With r²SCAN, we obtain for monoclinic yttrium sesquioxide(001) (C2/m, No. 12) (slab thickness = 14.0 Å) an ionization energy of 2.6 eV. With GAM, we obtain for LiBaGaP2(001) (C2/m, No. 12) (slab thickness = 8.3 Å) an ionization energy of 3.2 eV. Calculations on a freestanding sheet of Na2UI6 (R-3, No. 148) (2 monolayers) with rVV10 yield an ionization energy of 5.6 eV. With MS-B86bl, we obtain for the (100) surface of RbLi2F3 (I4/mmm) (5.8 Å film) an ionization energy of 6.6 eV. Calculations on InGa2Al3P6(100) (C2, No. 5) (slab thickness = 11.7 Å) with r²SCAN yield an ionization energy of 5.8 eV. With HSE06+D3, we obtain for a freestanding sheet of ZrS2 (zirconium disulphide) (R-3m, No. 166) (3 monolayers) an ionization energy of 7.1 eV. Experimentally, ZrS2 (P-3m1) has an ionisation energy of 6.9 eV (single crystal, (001) face, photoemission threshold). With HSE, we obtain for Al3PAs2(100) (C2, No. 5) (slab thickness = 11.9 Å) an ionization energy of 5.9 eV. With PBEsol+D3, we obtain for ordered BeSe0.5Te0.5(110) (I-42d, No. 122) (slab thickness = 9.5 Å) an ionization energy of 5.6 eV. Calculations on the (11-20) surface of Ga2AlBAs4 (R3m) (7.7 Å film) with DFT-LDA yield an ionization energy of 5.2 eV. With DFT-LDA, we obtain for Sc4GeO8(100) (C2/m, No. 12) (slab thickness = 5.0 Å) an ionization energy of 6.5 eV. With rev-vdW-DF2, we obtain for a freestanding sheet of ZrSnS3Se (Cm, No. 8) (2 monolayers) (remark: doubtful: the smearing may have much effect on the result) an ionization energy of 6.4 eV. With r²SCAN, we obtain for the (010) surface of InAl3P4 (Cm) (7.9 Å film) an ionization energy of 5.9 eV. With r2SCAN+D3(BJ), we obtain for the (100) surface of AuAsO4 (I-4) (9.0 Å film) an ionization energy of 8.3 eV. With GGA-PBEsol, we obtain for ordered In0.2Ga0.8Sb(100) (Imm2, No. 44) (slab thickness = 6.6 Å) an ionization energy of 4.7 eV. Calculations on the (100) surface of KMnCl3 (P4/mbm) (3.4 Å film) with r²SCAN (remark: not the ground state) yield an ionization energy of 5.3 eV. Calculations on the (001) surface of RhAsS (P213) (8.6 Å film) with GGA-PBEsol yield an ionization energy of 5.0 eV. With r²SCAN, we obtain for CdCoOS(101) (P4/nmm, No. 129) (slab thickness = 10.2 Å) an ionization energy of 5.1 eV. Calculations on Cs5AuBr4(110) (I4/mmm, No. 139) (slab thickness = 14.4 Å) with GGA-PBEsol yield an ionization energy of 4.8 eV. Calculations on ZnBi2O4(010) (C2/m, No. 12) (slab thickness = 3.4 Å) with GGA-PBEsol yield an ionization energy of 5.6 eV. With sX-LDA, we obtain for hexagonal lanthanum tribromide(0001) (slab thickness = 11.1 Å) an ionization energy of 7.3 eV. With HISS, we obtain for InAl2AsSb2(010) (Imm2, No. 44) (slab thickness = 6.5 Å) an ionization energy of 5.7 eV. Calculations on a freestanding sheet of HfPt4S2Se8 with HSE yield an ionization energy of 5.9 eV. Calculations on Ra2TlTaO6(110) (Fm-3m, No. 225) (slab thickness = 12.0 Å) with GGA-PBEsol yield an ionization energy of 5.6 eV. With DFT-LDA, we obtain for the (100) surface of MgCdZnTe3 (Imm2) (8.9 Å film) an ionization energy of 5.6 eV. Calculations on Cl_O (next to 2 Mn and 1 Pd) in a sheet of MnPdO4 (sublattice concentration 1/24) with HSE (remark: not the ground state; doubtful) yield an ionization energy of 7.3 eV. With r²SCAN, we obtain for KNa2VO4(100) (I-42m, No. 121) (slab thickness = 14.3 Å) an ionization energy of 6.4 eV. With r2SCAN+SOC, we obtain for Rb2ZrCl4Br2(010) (C2/m, No. 12) (slab thickness = 7.2 Å) an ionization energy of 7.2 eV. With N12, we obtain for a freestanding sheet of NaH2I (P21/m, No. 11) (2 monolayers) an ionization energy of 5.6 eV. With N12-SX, we obtain for CsBeBr3(010) (Cmc21, No. 36) (slab thickness = 14.2 Å) (remark: doubtful: the cells may differ in a second way, such as a distortion that only some of them made, so their differences needn't come from the stated change) an ionization energy of 7.0 eV. With HSE, we obtain for Ba3AlN3(0001) (P63/m, No. 176) (slab thickness = 11.1 Å) an ionization energy of 3.2 eV. Calculations on Pb2CdSeTe2(110) (C2/m, No. 12) (slab thickness = 8.3 Å) with WC yield an ionization energy of 4.7 eV. Calculations on Zn2In2O5(11-20) (R3m, No. 160) (slab thickness = 6.9 Å) with N12 yield an ionization energy of 5.7 eV.